Simulation summary

formula; space group; system; expt.; theory; result
RuPtAl₂; P4/mmm; -; -; PBEsol+DMFT; "largest local d moment surviving at long times in the paramagnet 0.023 Bohr magnetons; maximum equal-time d-shell moment 1.361 Bohr magnetons; mass enhancement m*/m 1.061"
C₅H₄O₃; P2₁/c; pressure: 2 GPa; C5H4O3 (P21/c) at ambient pressure: volume 10.32 Å³/atom (293 K, diffraction); r2SCAN+D4; average volume per atom 8.7 Å³/atom